Ga4 Hg1 P4 Se1 [#160], (0001) in-plane biaxial strain of +0.75%
functional: r²SCAN+D3(BJ)
cell volume per atom: 21.6 Å³ per atom

MgTiZr2C [P4/mmm]
functional: MS-B86bl
cell volume per atom: 18.1 Å³ per atom

Ba2 F2 P1 Sb1 Zn2 [#99]
functional: vdW-DF-cx
cell volume per atom: 21.5 Å³ per atom

magnesium sesquicarbide [#12]
functional: CAM-B3LYP
cell volume per atom: 10.8 Å³ per atom

S2 Tl1 Y1 [#12]
functional: PET-OMAD-S (machine-learned potential)
cell volume per atom: 25.0 Å³ per atom

Ag1 Ba1 Sb1 [#187]
functional: r²SCAN
cell volume per atom: 32.1 Å³ per atom
experimental value: Ag1 Ba1 Sb1 (P63/mmc): volume = 30.99 Å³/atom (diffraction)

barium thiosilicate [#40]
functional: PET-OMAD-S (machine-learned potential)
cell volume per atom: 27.5 Å³ per atom

Ni1 Ti3 [#123]
functional: HSE
cell volume per atom: 15.1 Å³ per atom

Ti3WC2As2 [P3m1]
functional: PET-OMat-S (machine-learned potential)
cell volume per atom: 13.3 Å³ per atom

ZnGa2Se2 [R-3m]
functional: PET-OMat-S (machine-learned potential)
cell volume per atom: 28.6 Å³ per atom

ordered Sr0.5Ca0.5O [#115]
functional: MACE-MPA-0 (machine-learned potential)
cell volume per atom: 20.5 Å³ per atom

chalcopyrite cadmium germanium arsenide
functional: r²SCAN
cell volume per atom: 25.3 Å³ per atom

rutile stannic oxide, (100) in-plane biaxial strain of -0.75%
functional: r²SCAN
cell volume per atom: 12.0 Å³ per atom
experimental value: unstrained SnO2 (P42/mnm): volume = 11.92 Å³/atom (diffraction)

Ta3 Ti1 W2 [#35]
functional: GGA-PBEsol
cell volume per atom: 16.7 Å³ per atom

Co1 Ni2 Ru2 [#12]
functional: HSE
remark: doubtful: the cell isn't fully relaxed
cell volume per atom: 12.8 Å³ per atom

AlB2-type ScZn2
functional: OFR2
cell volume per atom: 16.7 Å³ per atom